| crystal | symmetry | system | functional | remark | highest optical phonon frequency at Γ [1/cm] | observed |
|---|---|---|---|---|---|---|
| hexagonal krypton | P6₃/mmc | uniaxial strain ∥ [11̄00]: +2%, transverse dimensions constant | rVV10 | without LO-TO splitting | 64 | - |
| rhombohedral Cu2 Pd3 | R3̄m | - | MACE-MPA-0 (machine-learned potential) | without LO-TO splitting | 231 | - |
| orthorhombic N5 Ta2 W3 | Amm2 | - | PET-OMat-S (machine-learned potential) | without LO-TO splitting | 574 | - |
| monoclinic C₂H₄O₂SSe | Pc | - | HSE06+D3(BJ) | without LO-TO splitting | 3220 | - |
| wurtzite zinc monosulfide | P6₃mc | +1.5% isotropic strain within the (112̄0) plane | CHGNet 0.3.0 (machine-learned potential) | without LO-TO splitting | 270 | unstrained ZnS (F-43m): highest zone-centre phonon 277 cm⁻¹ (Raman scattering at room temperature) |
| orthorhombic C₄H₆N₂Te₂Ge | Pmmn | pressure: 2 GPa | rVV10 | doubtful: the cell isn't fully relaxed; without LO-TO splitting | 3077 | - |
| tetragonal Cu1 Rh1 Ti4 | P4/mmm | - | SevenNet-0 (machine-learned potential) | without LO-TO splitting | 246 | - |
| hexagonal palladium monosulfide | P6₃/mmc | +1% isotropic strain within the (0001) plane | LDA | without LO-TO splitting | 238 | unstrained PdS (tetragonal PdS, P42/m): highest zone-centre phonon 400.1 cm⁻¹ (ceramic, 10 K, Raman scattering) |
| rhombohedral Bi3 Sb1 Se1 Te5 | R3m | - | PET-OMat-S+D3(BJ) (machine-learned potential) | without LO-TO splitting | 169 | - |
| Y3NbO7 | Pnma | - | r2SCAN | without LO-TO splitting | 900 | - |
| trigonal C4 Mo1 Si2 Zr1 | P3m1 | - | PET-OMat-S (machine-learned potential) | without LO-TO splitting | 853 | - |
| SrCaN4 | C2 | - | PET-OMAD-S (machine-learned potential) | without LO-TO splitting | 1592 | - |